{"compound": "trigonal Sn3Se4Te2", "space_group": "P-3m1, #164", "system": "-1.6% axial strain in the [11-20] direction", "method": "rVV10", "volume per atom [Å3/atom]": 29}
{"compound": "trigonal Lu2O2Te", "space_group": "P-3m1, #164", "system": "+1% (10-10) biaxial strain", "method": "DFT-PBEsol", "volume per atom [Å3/atom]": 18}
{"compound": "trigonal CaScAg2Pb2", "space_group": "P-3m1, #164", "method": "DFT-PBEsol", "volume per atom [Å3/atom]": 24}
{"compound": "hexagonal CdMoN2", "space_group": "P6_3/mmc, #194", "method": "AM05", "volume per atom [Å3/atom]": 11}
{"compound": "antifluorite Mg2Si", "system": "+2.4% axial strain in the [001] direction", "method": "DFT-HSE06", "volume per atom [Å3/atom]": 22, "experiment": "unstrained Mg2Si (Fm-3m): volume 21.34 Å³/atom (diffraction)"}
{"compound": "hexagonal Hf6PtAl2", "space_group": "P-62m, #189", "method": "OFR2", "volume per atom [Å3/atom]": 20}
{"compound": "tetragonal MgAg2Cu", "space_group": "I4/mmm, #139", "system": "+1.2% (110) biaxial strain", "method": "DFT (LDA)", "volume per atom [Å3/atom]": 15}
{"compound": "SbNO", "space_group": "Cc", "system": "+0.5% biaxial strain in the (001) plane", "method": "DFT-r2SCAN", "volume per atom [Å3/atom]": 20}